| Compound | Space group | Case | expt. | Method | Remark | Result |
|---|---|---|---|---|---|---|
| Ga₂CO | P3m1 | - | - | SevenNet-l3i5 (machine-learned potential) | - | K0 134 GPa |
| wurtzite SiGe | - | +0.8% biaxial strain in the (10-10) plane | - | DFT (PBEsol) | - | min. optical phonon freq. at Γ (imag. as negative) 68.08 cm-1 |
| antiperovskite Mn3GaC | Pm-3m | spins alternating (111) planes | Mn3GaC (Pm-3m): saturation moment per atom 0.6622 μB (powder, in a saturating field, 4.2 K, high-field magnetisation) | AM05 | - | total magnetic moment per atom 0.00 μB per atom |
| Ag₃Li | P6₃/mmc | - | - | PET-OMat-S (machine-learned potential) | - | mean atomic volume 17.1 Å3/atom |
| BiInRh₂La | I4mm | - | - | DFT (PBEsol) | - | N(E) within ~0.2 eV of EF 0.716 states/eV per atom |
| CuIrMn₂ | Pmmm | - | - | PET-OMat-S (machine-learned potential) | - | mean atomic volume 12.8 Å3/atom |
| MoSSe | P6̄m2 | +1% biaxial strain in the (0001) plane | - | PET-OMAD-S+D3(BJ) (machine-learned potential) | - | mean atomic volume 17.7 Å3/atom |
| TiZrHfN₃ | P3m1 | +0.8% uniaxial strain along [11-20] | - | DFT (PBEsol) | - | mean transverse normal strain -0.210 % |
| IrRu | Pm3̄m | on the lattice of RuAl | - | DFT (PBE) | - | computed energy band gap 0.00 eV |
| W2MoSi6 | C222 | -1.5% uniaxial strain along [001], other dimensions held | - | WC | doubtful: it includes the strain energy of another functional's geometry | ΔE vs. the undeformed cell 4.770 meV per atom |
| SnZr₂HfO₈ | Amm2 | +0.5% biaxial strain in the (010) plane | - | DFT (PBE) | - | computed minimum direct band gap 2.802 eV |
| MoCrTi₄N₆ | C2/m | - | - | DFT (PBEsol) | - | N(E) within ~0.4 eV of EF 0.458 states/eV per atom; spin polarization near the Fermi level 4.74 %; maximum spin magnetic moment on a single atom 1.759 μ_B |